Simulation summary

DFT (r2SCAN) gives BaCuLaTe3 in No. 62 a volume per atom of 34 Å³ per atom. In experiments on BaCuLaTe3 (Pnma), the volume is 32.60 Å³/atom (diffraction).

r²SCAN+rVV10 gives OsTa8 in No. 148 a volume per atom of 17 Å³ per atom.

DFT (r2SCAN) predicts that AgPd7 in No. 225 has a volume per atom of 15 Å³ per atom.

r²SCANh gives Sm3AuO6 in P-1 a volume per atom of 14 Å³ per atom. In the lab, it shows a volume of 14.46 Å³/atom (diffraction).

DFT (r2SCAN) gives Hf2Se3 in No. 9 a volume per atom of 23 Å³ per atom.

DFT (r2SCAN) predicts that Al2Pd5Y in No. 139 has a volume per atom of 16 Å³ per atom.

r²SCAN+rVV10 gives InScTe3 in No. 36 a volume per atom of 33 Å³ per atom.

r²SCAN+rVV10 gives Sr2PtN2 in I4/mmm a volume per atom of 19 Å³ per atom.

DFT (r2SCAN) predicts that Cr3Te6Tl2 in No. 12 has a volume per atom of 30 Å³ per atom.

DFT (r2SCAN) gives LiTl in No. 227 a volume per atom of 22 Å³ per atom. Measurements on LiTl (Pm-3m) find a volume of 20.07 Å³/atom (diffraction).

DFT (r2SCAN) predicts that NaErF4 in I41/amd has a volume per atom of 13 Å³ per atom.

r²SCAN+rVV10 gives Ge2In6O9Pt in No. 225 a volume per atom of 14 Å³ per atom. Experiment gives it a volume of 14.14 Å³/atom (293 K, diffraction).